Task: estimate the r²SCAN result for cubic Fe₅Zr [F4̄3m].
Answer: mean linear thermal expansion at 300 K in the full quasi-harmonic approximation by r2SCAN 8.7 10⁻⁶/K and share of the positive part of the expansion at 300 K that modes with a negative Grüneisen parameter cancel, by r2SCAN 0.00 %

Task: estimate the r2SCAN+rVV10 result for TlCu3In6SiTe13 [P1].
Answer: formation energy -0.31 eV per atom

Task: estimate the r2SCAN+rVV10 result for a (501)-oriented orthorhombic ordered In₀.₂Al₀.₈As surface [C222₁].
Answer: surface energy 0.91 J/m²

Task: estimate the phonons alone in r2SCAN, at 300 K result for orthorhombic Ga₂Ni₂CoGe [Amm2] (spin-orbit: if heavy).
Answer: phonon-limited resistivity at 300 K in r2SCAN, with any correction for spin-orbit coupling 6.80 μΩ cm and mean free path of electrons at 300 K in r2SCAN, with any correction for spin-orbit coupling 19.1 nm

Q: What does GGA-PBEsol give for a (100)-oriented cubic RhDy₂Li surface [Fm3̄m]?
A: The surface energy is 0.92 J/m².

Q: What does r²SCAN give for a (211)-oriented B2 AgMg surface [Pm3̄m]?
A: The surface energy is 1.07 J/m².

Experimentally, MnTe (F-43m) has a Young's modulus of 34 GPa (film, nanoindentation on the).
Task: estimate the r2SCAN+rVV10 result for MnTe [F-43m].
Answer: shear modulus 12 GPa and Young's modulus 32 GPa

When V2O5 (Pmmn) is measured, the thermal conductivity is 4.4 W/(m K) (298 K).
Task: estimate the r2SCAN+rVV10 result for shcherbinaite (vanadia) (temperature: 300).
Answer: lattice thermal conductivity along c at 300 K by the Boltzmann equation in r2SCAN 3.67 W/(m K)